Computed values

In the lab, unstrained CsPbBr3 (Pnma) shows a volume of 39.83 Å³/atom (diffraction). At the r2SCAN meta-GGA level, CsPbBr3 (No. 167) (under biaxial strain of -1.5% in the (0001) plane) shows a volume of 40.7 Å³/atom.
According to optPBE-vdW, ordered Ga0.6In0.4P0.8Sb0.2 (No. 8) has a volume of 24.9 Å³/atom.
At the DFT (PBEsol) level, ordered TiAuIn0.5Ga1.5 (No. 69) shows a volume of 16.5 Å³/atom.
According to SG4, GaAl2As3 (No. 71) has a volume of 18.2 Å³/atom.
According to r2SCAN meta-GGA, NaCuHgSnSe4 (No. 82) (under biaxial strain of +1.2% in the (110) plane) has a volume of 27.8 Å³/atom.
At the HSE06 hybrid DFT level, TiZrW2N4 (Amm2) shows a volume of 10.3 Å³/atom.
Measurements on SiO2 (P41212) find a volume of 14.27 Å³/atom (diffraction). At the DFT (PBEsol) level, α-cristobalite SiO2 shows a volume of 14.9 Å³/atom.
According to PET-OMat-S+D3(BJ) (machine-learned potential), Ba2AlNbO6 (No. 225) ([111] axis strained uniaxially by +2.4%) has a volume of 13.1 Å³/atom.
At the EAM (force field) level, Pt7Ni (Fm-3m) shows a volume of 14.5 Å³/atom.
According to DFT (PBEsol), Cd3InGa8 (No. 115) has a volume of 20.1 Å³/atom.
At the r2SCAN meta-GGA level, Sr2AuAg (P4/mmm) shows a volume of 28.5 Å³/atom.
According to r2SCAN meta-GGA, GaIn3As2BiSb (No. 8) has a volume of 30.9 Å³/atom.